cubic K₃InCl₆ (space group Fm3̄m, #225)
functional: PET-MAD-S 1.6 (machine-learned potential)
volume: 32 Å³ per atom
measured: K3InCl6 (P21/c): volume = 27.65 Å³/atom (295 K, diffraction)

tetragonal NaMgAs (space group P4/nmm, #129), at 2 GPa
functional: PBEsol
remark: doubtful
mean electronic relative permittivity: 7.989

tetragonal Bi₂ScAlO₆ (space group P4/mmm, #123)
functional: mBJ
mean electron effective mass: 0.23 electron masses

WNBr, sheet
functional: LDA
density of states within about 0.2 eV of the Fermi level: 0.493 states/eV per atom

tetragonal SRO327 (Sr₃Ru₂O₇) (space group I4/mmm, #139), -1.5% [110] uniaxial strain
functional: PBE
volume: 13 Å³ per atom
measured: unstrained Sr3Ru2O7 (I4/mmm): volume = 12.96 Å³/atom (diffraction)

cubic Li₂NaBi (space group Fm3̄m, #225)
functional: PET-OMAD-S+D3(BJ) (machine-learned potential)
formation energy: -0.6 eV per atom

Li2O (space group Fm-3m)
functional: PBEsol
remark: without LO-TO splitting
highest zone-center phonon frequency: 539 cm⁻¹
measured: highest zone-centre phonon = 520 cm⁻¹ (antifluorite, powder, Raman spectroscopy)

monoclinic Ru₂GeSi (space group P2₁, #4), -3% equibiaxial strain in (001)
functional: PBEsol
lattice constant a: 4.610 Å
lattice constant b: 4.618 Å
lattice constant c: 4.957 Å
density: 9.534 g/cm³
mean distance to the nearest neighbour: 2.385 Å
shortest distance from Ge to its first shell of neighbours: 2.397 Å

hexagonal Pt₄GeSi (space group P6̄m2, #187), at 6 GPa
functional: r2SCAN
density of states within about 0.2 eV of the Fermi level: 0.438 states/eV per atom

monoclinic Rb₄Pd₃Ni₃S₈ (space group C2, #5), +1% equibiaxial strain in (001)
functional: PBE
energy relative to the unstrained cell: 0.465 meV/atom
mean in-plane stress, positive in tension: 0.298 GPa

CaF2-type PtGa₂
functional: WC
formation energy: -0.6 eV per atom

hexagonal Nb₅N₆ (space group P6₃/mcm, #193), -2.4% (101̄0) biaxial strain, out-of-plane dimension fixed
functional: PBE
theoretical band gap: 0.0 eV

hexagonal FeNbTe₂Se₂ (space group P6̄m2, #187)
functional: optB86b-vdW
formation energy: -0.3 eV per atom

rhombohedral GaAl₄P₄As (space group R3m, #160), at 2 GPa
functional: GFN1-xTB (tight binding)
volume: 21 Å³ per atom

monoclinic HfWO₄ (space group Pc, #7), +3% strain along [001], no Poisson relaxation
functional: PBE
density of states within about 0.4 eV of the Fermi level: 0.379 states/eV per atom
energy relative to the unstrained cell: 11.49 meV/atom
uniaxial stress, positive in tension: 10.92 GPa

trigonal cadmium dichloride (CdCl₂) (space group P3̄m1, #164)
functional: PBE+D3(BJ)
density: 4.074 g/cm³
mean distance to the nearest neighbour: 2.655 Å
lattice constant a: 3.856 Å
lattice constant c: 5.802 Å
shortest distance from Cd to another atom: 2.655 Å
measured: CdCl2 (rhombohedral, R-3m): density = 4.08 g/cm³ (298 K)

tetragonal YSc₂InN₄ (space group I4/mmm, #139)
functional: PBEsol
remark: doubtful
static dielectric constant: 117

tetragonal barium tritelluride (BaTe₃) (space group P4̄2₁m, #113)
functional: HSE06@PBE
theoretical band gap: 1.1 eV

cubic Li₆AsPO₈ (space group P23, #195)
functional: PBEsol
volume: 10 Å³ per atom

trigonal SbGaPAs (space group P3m1, #156)
functional: PBEsol
remark: without LO-TO splitting
highest zone-center phonon frequency: 378 cm⁻¹

orthorhombic Mg₄H₇F (space group Amm2, #38)
functional: PBEsol
hole mass (harmonic mean over directions): 1.293 m_e
shear modulus (Hill average): 34.50 GPa
Young's modulus (Hill average): 85.88 GPa
Poisson's ratio (Hill average): 0.245
longitudinal speed of sound in a polycrystal: 7.800 km/s

cubic Mg₄Se₃S (space group Pm3̄m, #221)
functional: MACE-MPA-0 (machine-learned potential)
volume: 20 Å³ per atom

orthorhombic titanium nickelide (TiNi) (space group Cmcm, #63), at the lattice parameters of ZrNi
functional: r2SCAN
mean distance to the nearest neighbour: 2.626 Å
mean distance from the Ti site to its 7 nearest neighbours: 2.697 Å

orthorhombic Co₃Ni₃Cd₂N₂ (space group Pmmm, #47), +4.5% strain along [100], no Poisson relaxation
functional: PBE
theoretical band gap: 0.0 eV